Li2Al5Sn (space group P4/mmm) was studied in r2SCAN meta-GGA, where its volume equals 17.3 Å³ per atom.
LiAcSb2Se (space group Cm) was studied in r2SCAN+rVV10, where its volume equals 27.0 Å³ per atom.
ThPtSn (space group Pnma) was studied in r2SCAN meta-GGA, where its volume equals 23.4 Å³ per atom.
Within r2SCAN meta-GGA, KAsH2 (space group P21/m) is found to have a volume of 21.5 Å³ per atom.
Within r2SCAN meta-GGA, KNO (space group P-1) is found to have a volume of 15.8 Å³ per atom.
Within r2SCAN meta-GGA, V3H (space group C2/m) is found to have a volume of 10.6 Å³ per atom.
Within r2SCAN+rVV10, Pb2ThGe2O8 (space group R-3m) is found to have a volume of 14.0 Å³ per atom.
Within r2SCAN meta-GGA, niobium monoxide (NbO) (space group Fm-3m) is found to have a volume of 11.3 Å³ per atom. In the lab, NbO (Pm-3m) shows a volume of 12.44 Å³/atom (diffraction).
Within r2SCAN meta-GGA, sodium metaborate (NaBO2) (space group Pnma) is found to have a volume of 11.3 Å³ per atom. In the lab, NaBO2 (R-3c) shows a volume of 11.08 Å³/atom (diffraction).
Within r2SCAN meta-GGA, Ti2AsN (space group P63/mmc) is found to have a volume of 12.8 Å³ per atom.
Within r2SCAN meta-GGA, RbTaWO6 (space group P41) is found to have a volume of 15.5 Å³ per atom.
NbRh2B2 (space group P31) was studied in r2SCAN meta-GGA, where its volume equals 11.3 Å³ per atom.
Within HSE06+D3, Cd(NH3)I (space group R-3m) is found to have a volume of 16.4 Å³ per atom.
Within r2SCAN+rVV10, CuZnAsSe4 (space group I-4) is found to have a volume of 22.6 Å³ per atom.
Within r2SCAN meta-GGA, Na2CdSnO4 (space group P2/m) is found to have a volume of 12.5 Å³ per atom.
KLiAl2S4 (space group I-4) was studied in DFT (PBEsol), where its volume equals 22.1 Å³ per atom.
Within DFT (PBE), LaIr3Al2 (space group P6/mmm) is found to have a volume of 17.8 Å³ per atom.
Within r2SCAN meta-GGA, YZrN2 (space group I41/amd) is found to have a volume of 13.2 Å³ per atom.
NaZnWN3 (space group Cmme) was studied in r2SCAN meta-GGA, where its volume equals 15.9 Å³ per atom.
HfCuGe2 (space group P4/nmm) was studied in r2SCAN meta-GGA, where its volume equals 16.1 Å³ per atom.
Within DFT (PBE), YFeSi (space group P4/nmm) is found to have a volume of 17.7 Å³ per atom.
LaPt2CdIn (space group I-4m2) was studied in r2SCAN meta-GGA, where its volume equals 22.3 Å³ per atom.
MgCrMoO4 (space group Imm2) was studied in HSE06 hybrid DFT, where its volume equals 10.9 Å³ per atom.
Within DFT (PBE), Ba4CdSi6 (space group P-6m2) is found to have a volume of 29.1 Å³ per atom.